When Ga₆Cu₈Ni (R3̄) is calculated with PBEsol (remark: without LO-TO splitting), the highest zone-center phonon frequency is 253 cm-1.
We ran r2SCAN on an antimony-for-niobium substitution in NbZr₃C₂N₂ (P6̄m2) (sublattice concentration 1/4) and found that its substitution energy is 7.0 eV.
When Zn₆S₅Se (C222) is calculated with HSE06, the formation energy is -1.0 eV/atom.
When a (100)-oriented PdY₂Ge₂ surface (P4/mbm) (film 13.5 angstroms in thickness) is calculated with r2SCAN, the surface energy is 1.3 J/m2.
We ran SevenNet-l3i5 (machine-learned potential) on a (100)-oriented Sn₂LaLi surface (Cmcm) (film 11.3 angstroms in thickness) and found that its surface energy is 0.5 J/m2.
We ran HISS+SOC on the (110) surface of Cs2TiF6 (Fm-3m) (12.7 Å film) and found that its calculated band gap is 8.1 eV.
We ran MS-PBEl on a neutral Pd vacancy in CrPdAu2 (P4/mmm) (32-atom cell) and found that its density of states within about 0.4 eV of the Fermi level is 0.613 states/eV per atom, its spin polarisation near the Fermi level is 76.24 %, its net spin moment of the cell is 33.49 μB and its largest spin moment on one atom is 3.717 μB.
When a (100)-oriented HgP₂ surface (Pna2₁) (film 4.9 angstroms in thickness) is calculated with HSE06, the ionization energy is 5.1 eV.
We ran HSE06 on a neutral oxygen interstitial defect in Al₆AgNiTi₄ (Imm2) (24-atom cell, chemical potentials of the pure elements) (remark: doubtful: it includes the strain energy of another functional's geometry) and found that its formation energy is -2.6 eV.
We ran HSE12s+SOC on LaCu2InO4 (P-3m1) and found that its mean electron effective mass is 0.48 m_e.
We ran r2SCAN on a selenium-for-tellurium substitution in A15 Nb₃Te (with 25% selenium) and found that its density of states within about 0.4 eV of the Fermi level is 0.523 states/eV per atom.
We ran PBEsol on a manganese-for-copper substitution in ZnCu₂SiS₂Se₂ (C2) (sublattice concentration 1/8) (remark: doubtful: the moment doesn't fit the electron count, so bands are partly filled on this k-mesh) and found that its calculated widest gap near the Fermi level is 0.557 eV and its calculated gap between filled and empty levels is 0.000 eV.
When ordered InAs₀.₅Sb₀.₅ (P4̄m2) is calculated with PET-MAD-S 1.6 (machine-learned potential), the highest zone-centre vibration of the computed cell is 198.0 cm⁻¹.
When a neutral indium-on-magnesium antisite in In₃NiRh₂Mg₃ (P6̄2m) (27-atom cell, chemical potentials of the pure elements) is calculated with r2SCAN, the formation energy is 0.2 eV.
When a tungsten-for-niobium substitution in InPt₆Nb (P4/mmm) (sublattice concentration 1/4) is calculated with HSE06, the density of states within about 0.4 eV of the Fermi level is 0.319 states/eV per atom.
We ran HSE12+SOC on a (110)-oriented GaZn₂Hf₂ surface (Cmmm) (film 8.0 angstroms in thickness) and found that its calculated band gap is 0.0 eV.
When an arsenic-for-bismuth substitution (8-fold site) in Bi₃Hf₂Cu (P4̄m2) (sublattice concentration 1/12) is calculated with LDA (remark: doubtful: it includes the strain energy of another functional's geometry), the substitution energy is -0.9 eV.
When a rhodium-for-tin substitution in zeta′-SnAu₅ (sublattice concentration 1/4) is calculated with rev-vdW-DF2 (remark: doubtful: it includes the strain energy of another functional's geometry), the substitution energy is 0.9 eV.
We ran PET-OMat-S (machine-learned potential) on Mo₄CrTa (P2/m) and found that its shear modulus (Hill average) is 97.92 GPa, its Young's modulus (Hill average) is 257.9 GPa, its Poisson's ratio (Hill average) is 0.317, its longitudinal speed of sound in a polycrystal is 5.758 km/s, its transverse speed of sound in a polycrystal is 2.983 km/s and its elastic Debye temperature is 398.6 K.
Measurements on TaO2 (I41/a) find a volume of 11.31 Å³/atom (diffraction). When tantalum(IV) oxide (TaO₂) (P2₁/c) is calculated with PBEsol, the volume is 12 Å³/atom.
We ran r2SCAN on a (001)-oriented B27 iron monoboride surface (film 5.9 angstroms in thickness) and found that its net magnetic moment is 1.1 μB/atom.
We ran PBEsol on Pt₂MgSi₂ (C2/m) (remark: without LO-TO splitting) and found that its highest zone-center phonon frequency is 431 cm-1.
We ran PBEsol on a bismuth-for-sulfur substitution (site 7 of 8) in zinc(II) sulfide (ZnS) (P3m1) (sublattice concentration 1/24) (remark: doubtful: the moment doesn't fit the electron count, so bands are partly filled on this k-mesh) and found that its net spin moment of the cell is 0.750 μB and its largest spin moment on one atom is 0.211 μB.
We ran r2SCAN on a (0001)-oriented surface of triiron silicide (Fe₃Si) (P6₃/mmc) (film 8.1 angstroms in thickness) and found that its density of states within about 0.2 eV of the Fermi level is 0.727 states/eV per atom, its spin polarisation near the Fermi level is -34.97 % and its largest spin moment on one atom is 2.794 μB.